First-principles data

According to r2SCAN+rVV10, monoclinic ZrO₂(CO₂) (C2) has a total magnetic moment per atom of 0.00 Bohr magnetons per atom.
At the r2SCAN+U+rVV10 level, orthorhombic Ga₂TiO₄Se (Pba2) shows a heat of formation of -2.15 eV per atom.
According to DFT-r2SCAN, NaNbO3 (P63/mmc) has a volume of 13.8 Å^3/atom. Experimentally, NaNbO3 (Pbcm) has a volume of 11.92 Å³/atom (diffraction).
At the r2SCAN+rVV10 level, triclinic Sn₃NbTe₅ (P1) shows a density of 6.59 g/cm^3, an energy above the convex hull of competing phases of 19 meV/atom, an atomisation energy per atom of 3.65 eV per atom and an electronic DOS g(E_F) of 0.27 per eV per atom.
At the r2SCAN+rVV10 level, PdTe4 (P21/m) shows a volume of 26.9 Å^3/atom.
According to r2SCAN+rVV10, monoclinic AuGeSe₃ (P2₁/c) has a density of 6.22 g/cm^3, an energy above the convex hull of competing phases of 55 meV/atom and an atomisation energy per atom of 3.36 eV per atom.
According to r2SCAN+U, monoclinic Ni₃Fe₈TeO₁₈ (Pc) has a density of 5.59 g/cm^3 and an energy above the convex hull of competing phases of 36 meV/atom.
At the DFT-r2SCAN level, Hf2Nb2Fe7Rh (R3m) shows a site magnetic moment (max.) of 2.57 μ_B, a volume magnetization μ_0M of 0.00 T, an abs(P(E_F)) of 0.00 % and an energy advantage of parallel spin alignment over the best alternative arrangement of -27 meV per magnetic atom.
At the r2SCAN+U level, orthorhombic trititanium pentoxide (Cmc2₁) shows a compression modulus of 182 GPa.
According to r2SCAN+U, tetragonal Li₂V₃O₅ (P4₁) has a density of 4.50 g/cm^3 and an energy above the convex hull of competing phases of 41 meV/atom.
According to DFT-r2SCAN, monoclinic Fe₇Al₈ (C2/m) has a volume of 12.8 Å^3/atom.
At the DFT-r2SCAN level, rhombohedral Mn₆WO₁₂ (R3̄) shows a spin-spiral stabilization energy relative to the most stable collinear configuration of 0.0 meV per magnetic atom, a spin-spiral twist rate q of 0 ° per nm and a canting angle from collinear alignment of the spin spiral's closest spins that rotate relative to each other of 0.00 deg.
According to DFT-r2SCAN, tetragonal Mn₂IrPd₂Zn (P4/mmm) has a modulus of rigidity (G) of 68 GPa and a tensile modulus of 180 GPa.
According to r2SCANh, tetragonal NaLiGa₂Te₄ (I4̄) has a calculated E_g of 2.58 eV.
According to DFT-r2SCAN, hexagonal BaCoN (P6₃/mmc) has a volume of 21.3 Å^3/atom.
At the DFT-r2SCAN level, orthorhombic gallium (Immm) shows a heat of formation of 0.04 eV per atom.